DFT results

In the lab, KF (Fm-3m) shows a band gap of 11.0 eV. rVV10 predicts that rocksalt potassium fluoride has a calculated minimum direct energy gap of 5.87 eV.

In the lab, CsCdInTe3 (C2/c) shows a band gap of 1.78 eV (direct). HSEsol gives monoclinic CsCdInTe3 (C2/c, No. 15) a calculated minimum direct energy gap of 2.07 eV.

As measured, Y3Ga5O12 (Ia-3d) has an optical gap of 5.93 eV (8 K, host exciton peak). r2SCANh gives YGG garnet (geometry optimized with r2SCAN) a calculated minimum direct energy gap of 5.15 eV.

HSE06+D3 gives monoclinic zirconium triselenide (P21/m, No. 11) a calculated minimum direct energy gap of 1.08 eV.

PBE0 predicts that Cs2In2(Te4O10)(TeO3)2 (P-1) (on the r2SCAN structure) has a calculated minimum direct energy gap of 5.16 eV.

Experimentally, Cu2ZnSiS4 (Pmn21) has a smallest direct gap of 3.48 eV (wurtz-stannite, single crystal, E parallel to c, extrapolated to 0 K, piezoreflectance). B3LYP predicts that Cu2ZnSiS4 (Pmn21) (on the r2SCAN structure) has a calculated minimum direct energy gap of 3.00 eV.

HSE06+D3 gives hambergite (Be2(BO3)(OH)) a calculated minimum direct energy gap of 7.90 eV.

QSGW with the vertex gives hexagonal In2BP3O12 (P63/m, No. 176) (geometry optimized with r2SCAN) a calculated minimum direct energy gap of 8.60 eV.

Experimentally, Li2CO3 (C2/c) has an optical gap of 7.5 eV (roughly, between 7.1 and 7.6 eV by the onset's assumed shape, at 295 K, by reflection electron energy loss spectroscopy). HSE06 predicts that zabuyelite (Li2CO3) (C2/c) has a calculated minimum direct energy gap of 7.42 eV.

HSE06 gives alpha-cadmium(II) sulfate a calculated minimum direct energy gap of 5.44 eV.

HSE06 predicts that monoclinic Sr2YbNbO6 (P21/c, No. 14) has a calculated minimum direct energy gap of 4.94 eV.

rev-vdW-DF2 gives orthorhombic dicadmium stannate (Pbam, No. 55) a calculated minimum direct energy gap of 0.48 eV.

Experiment gives Cs3Sb2Br9 (P-3m1) an optical gap of 2.3 eV (trigonal). r2SCAN+rVV10, corrected for spin-orbit coupling predicts that trigonal caesium antimony bromide (P-3m1, No. 164) has a calculated minimum direct energy gap of 1.91 eV.

In experiments on AgIO3 (Pca21), the band gap is 3.4 eV (approximate value). r2SCANh predicts that orthorhombic silver(I) iodate (Pca21, No. 29) has a calculated minimum direct energy gap of 3.70 eV.

HSE06+D3 predicts that europium iron garnet (EuIG) has a calculated minimum direct energy gap of 3.01 eV.

Experiment gives BiTeCl (P63mc) a band gap of 0.7 eV (polar hexagonal layered, optical spectroscopy). DD-RSH-CAM with spin-orbit coupling predicts that hexagonal bismuth tellurium chloride (P63mc, No. 186) (structure relaxed with r2SCAN+rVV10) has a calculated minimum direct energy gap of 1.06 eV.

BLYP predicts that monoclinic RbBiGeS4 (P21/c, No. 14) (remark: it relaxed far from the starting structure) has a calculated minimum direct energy gap of 2.33 eV.

HSEsol predicts that monoclinic dipotassium trimolybdate (C2/c, No. 15) has a calculated minimum direct energy gap of 4.99 eV.

MS2 predicts that black orthorhombic caesium lead iodide has a calculated minimum direct energy gap of 1.75 eV.

As measured, K2EuGeSe5 (P21/c) has a band gap of 1.84 eV (monoclinic). PBE0 gives monoclinic K2EuGeSe5 (P21/c, No. 14) (structure relaxed with r2SCAN+rVV10) a calculated minimum direct energy gap of 2.34 eV.

Experimentally, KPb2Cl5 (P21/c) has a band gap of 4.79 eV (monoclinic). G₀W₀@HSE06 gives monoclinic potassium lead chloride (P21/c, No. 14) (structure relaxed with r2SCAN+rVV10) (remark: it relaxed far from the starting structure) a calculated minimum direct energy gap of 5.96 eV.

In experiments on Ba3V2O8 (R-3m), the band gap is 3.8 eV (powder, diffuse reflectance). PBE0 predicts that rhombohedral barium orthovanadate (R-3m, No. 166) (geometry optimized with r2SCAN) has a calculated minimum direct energy gap of 6.33 eV.

In experiments on Sm2O3 (B-form, C2/m), the optical gap is 5.04 eV (film, 298 K, UV absorption edge). B3LYP gives monoclinic samarium(III) oxide (remark: 4f levels left out) a calculated minimum direct energy gap of 5.74 eV.

Experimentally, KSb5S8 (Pc) has an optical gap of 1.82 eV (crystalline). r2SCAN+rVV10, corrected for spin-orbit coupling predicts that monoclinic KSb5S8 (Pc, No. 7) has a calculated minimum direct energy gap of 1.71 eV.

Experimentally, LiB3O5 (Pna21) has an optical gap of 8.0 eV (single crystal, absorption edge at 155 nm). G₀W₀@HSE06 gives LBO (LiB3O5) (Pna21) (on the r2SCAN structure) a calculated minimum direct energy gap of 10.46 eV.

Measurements on ThOTe (P4/nmm) find an optical gap of 1.45 eV (at an unstated temperature, by optical absorption, on a single crystal). B3LYP gives tetragonal thorium oxide telluride (P4/nmm, No. 129) (remark: it relaxed far from the starting structure) a calculated minimum direct energy gap of 2.17 eV.

G₀W₀@r2SCAN, plus r2SCAN's shift by spin-orbit coupling predicts that AgVO2(IO3)2 (Pccn) (on the r2SCAN structure) has a calculated minimum direct energy gap of 3.03 eV.

DD-r2SCANH with spin-orbit coupling gives Zn2MoO4(TeO3) (P21) (on the r2SCAN structure) a calculated minimum direct energy gap of 5.89 eV.

G₀W₀@PBE gives defect chalcopyrite ZnGa2S4 (I-4) (on the r2SCAN structure) a calculated minimum direct energy gap of 3.70 eV.

G₀W₀@PBE predicts that monoclinic Ba2B6O9(OH)4 (P21, No. 4) (geometry optimized with r2SCAN) has a calculated minimum direct energy gap of 8.39 eV.

When NaI (Fm-3m) is measured, the band gap is 5.86 eV. MS2 predicts that B1 sodium iodide has a calculated minimum direct energy gap of 4.45 eV.

HSE06, corrected for spin-orbit coupling predicts that gamma-bismuth tungsten oxide has a calculated minimum direct energy gap of 3.56 eV.